Compound & Space group & Case & Theory & Remark & Result & observed \\
\hline
Ti2Nb2CN3 & P4/mmm, no. 123 & - & DFT-r2SCAN & - & a-axis lattice constant 3.079 angstrom; lattice parameter c 8.696 angstrom & - \\
PbMn2Br6 & C2/m, no. 12 & two-dimensional structure, layer number N = 1 & r2SCAN+D3(BJ) & - & IP 6.7 eV & - \\
Ir4CuPd3 & C222, no. 21 & - & DFT-HSE06 & - & longitudinal wave velocity of the polycrystalline aggregate 5.097 km/s; polycrystalline transverse sound velocity 2.665 km/s; elastic Debye temperature θD 369.0 K & - \\
BaNi2Ge & R-3m & Ag substituting for Ni, 1 in 16 & r2SCAN+rVV10 & - & density of states within about 0.4 eV of the Fermi energy 0.645 states/eV per atom & - \\
ordered W0.5Mo0.5SSe & C2/m, no. 12 & - & HSEsol & - & calculated minimum vertical band gap 1.998 eV & W0.5Mo0.5SSe (alloy, P63/mmc): optical gap = 1.74 eV (nanostructure, UV-Vis absorbance) \\
Ir2CuO6 & P42/mnm, no. 136 & - & vdW-DF3-opt1 & - & density of states within about 0.4 eV of the Fermi energy 0.676 states/eV per atom & - \\
Sr3Al2Ge2 & Immm, no. 71 & - & DFT-r2SCAN & - & heat of formation -0.6 eV atom⁻¹ & - \\
TiAl2 & Cmmm, no. 65 & zirconium-for-titanium substitution (ZrTi), 1 of 12 replaced & DFT-r2SCAN & - & energy of substitution -0.1 eV & - \\
HfO2 & Pca21 & Y substituting for Hf, 12.5% Y & DFT-HSE06 & - & calculated largest energy gap near the Fermi level 4.168 eV; calculated gap between the highest occupied and lowest unoccupied levels 1.631 eV; total spin moment ms of the cell 1 μ_B; maximum site-projected spin moment 0.473 μ_B & undoped HfO2 (phase not stated): band gap = 5.5 eV \\
VIn15Se16 & P3m1, no. 156 & - & r2SCAN+D3(BJ) & - & calculated largest energy gap near the Fermi level 0.738 eV; calculated gap between the highest occupied and lowest unoccupied levels 0.738 eV & - \\
ordered Ga0.6Al0.4As0.8Sb0.2(010) & Cm, no. 8 & film thickness 4.1 Å & DFT-PBEsol & - & calculated band gap 1.5 eV & - \\
IrPtTe6 & R-3, no. 148 & manganese-for-iridium substitution (MnIr), 1 of 4 replaced & r2SCAN+rVV10 & - & density of states within about 0.4 eV of the Fermi energy 0.420 states/eV per atom; spin polarization near the Fermi level 1.12 %; total spin moment ms of the cell 2.812 μ_B; maximum site-projected spin moment 3.375 μ_B & - \\
CrSb3S8 & R-3m, no. 166 & neutral chromium-on-antimony antisite defect (CrSb), cell size N_atoms = 24 & r2SCAN+rVV10 & - & density of states within about 0.4 eV of the Fermi energy 0.236 states/eV per atom; spin polarization near the Fermi level -10.81 %; total spin moment ms of the cell 7.379 μ_B; maximum site-projected spin moment 2.970 μ_B & - \\
MnPd4(001) & I4/m, no. 87 & film thickness 5.9 Å & DFT-HSE06 & not the ground state & density of states within about 0.2 eV of the Fermi energy 0.363 states/eV per atom; spin polarization near the Fermi level 21.91 %; maximum site-projected spin moment 4.518 μ_B & - \\
ordered USi0.5Ge0.5O4 & I-4, no. 82 & nitrogen-for-oxygen substitution (NO) (next to 1 Ge), x_N = 12.5% & DFT-PBEsol & - & a-axis lattice constant 5.002 angstrom; lattice parameter c 10.91 angstrom; mean distance between the dopant and the closest atom 1.805 angstrom; relative change in volume per atom -1.597 % & - \\
TaMoCo5Pt & Amm2, no. 38 & - & DFT-r2SCAN & - & a-axis lattice constant 4.235 angstrom; cell length b 5.261 angstrom; lattice parameter c 8.905 angstrom & - \\